Simulation summary

* KTlTeCl6 (P312), start: HSE06: G0W0 from HSE06 min. Eg^dir (G0W0, HSE06 start) 4.67 eV, minimum direct gap minus fundamental gap (G0W0 on HSE06) 0.51 eV
* YBi2O4Br (P4/mmm): DFT-HSE06 calculated band-gap energy 2.3 eV
* NaSbF6 (Fm-3m): DFT-HSE06 calculated band-gap energy 7.7 eV
* digallium pentatelluride (Ga2Te5) (I4/m): DFT-HSE06 calculated band-gap energy 1.6 eV [observed: Ga2Te5 (I4/m): smallest direct gap 1.36 eV (film, optical absorption corrected for scattering)]
* Ba2Ce2Mg2N5 (P-3m1): DFT-PBEsol volume per atom 16 Å3/atom
* TlCaI3 (R3c): DFT-HSE06 calculated band-gap energy 4.4 eV
* KCu3S2 (C2/m): r²SCAN+rVV10 net magnetic moment μ 0.0 μB per atom
* ordered HfBr1.5Cl1.5 (Cm): r²SCAN+rVV10 heat of formation -1.7 eV/atom